DFT results

Formula & Symmetry & System & Functional & Remark & Result & measured \\
\hline
Mo2CoNiSi2 & No. 166 & biaxially strained by +2% in the (0001) plane & DFT (PBEsol) & - & lattice constant a 4.054 Å; lattice constant c 18.32 Å; density 6.988 g/cm³; mean distance to the nearest neighbour 2.346 Å; shortest distance from Co to its first shell of neighbours 2.362 Å; longest distance from Co to its first shell of neighbours 2.449 Å & - \\
GaAlP2 & No. 8 & biaxially strained by +1.6% in the (001) plane & DFT (PBEsol) & - & energy relative to the unstrained cell 4.794 meV/atom; mean in-plane stress, positive in tension 2.397 GPa & - \\
MgZn3O4 & Pmm2 & +0.75% biaxial strain in the (001) plane & DFT (PBE) & doubtful & mean electronic relative permittivity 4.473; long-wavelength refractive index (mean over directions) 2.115 & - \\
Ge2PBr & - & two-dimensional (2D) nanosheet, uniaxial strain εxx = +1.2%, x ∥ shortest lattice vector & DFT (PBE) & - & hole mass (harmonic mean over directions) 0.390 m_e; energy relative to the unstrained cell 0.873 meV/atom; uniaxial stress, positive in tension 1.088 N/m & - \\
Zn4SiGe3N8 & No. 1 & -2.4% uniaxial strain parallel to [010] & DFT (PBE) & - & hole mass (harmonic mean over directions) 1.215 m_e; energy relative to the unstrained cell 4.025 meV/atom; uniaxial stress, positive in tension -4.404 GPa & - \\
kesterite Cu2ZnGeSe4 & - & biaxially strained by -1.5% in the (001) plane & DFT (PBE) & doubtful: the gap is so narrow that the bands may be crossed or inverted & theoretical smallest direct gap 0.128 eV & unstrained Cu2ZnGeSe4 (I-4): band gap 1.38 eV (powder, diffuse reflectance) \\
B2 CoFe & No. 221 & - & r2SCAN meta-GGA & - & net moment 2.43 μB per atom & saturation moment per atom 2.42 μB (ordered alloy) \\
Cu & - & P = 6 GPa & BLYP & - & volume 11.9 Å³ per atom & Cu (Fm-3m) at ambient pressure: volume 11.81 Å³/atom (diffraction) \\
GaAl6N7 & No. 160 & P = 10 GPa & r2SCAN meta-GGA & - & theoretical smallest direct gap 4.157 eV & - \\
ScB5P6 & No. 189 & keeping the AlB5P6 lattice & GFN1-xTB (tight binding) & - & density of states within about 0.4 eV of the Fermi level 0.496 states/eV per atom & - \\
AuHO & No. 39 & biaxially strained by -1.6% in the (100) plane & optB86b-vdW & - & theoretical smallest direct gap 0.334 eV & - \\
GeSiN2O & No. 8 & - & HSE06@PBE & - & theoretical smallest direct gap 4.930 eV & - \\